First-principles data

[PET-MAD-S 1.6 (machine-learned potential)] ordered Zn0.5Hg0.5Se0.5Te0.5 (space group P3m1): formation enthalpy = -0.45 eV/atom
[OFR2] MnP-type nickel monosilicide (space group Pnma): atomic volume = 11.9 A^3/atom; vs observed: volume = 12.10 Å³/atom (diffraction)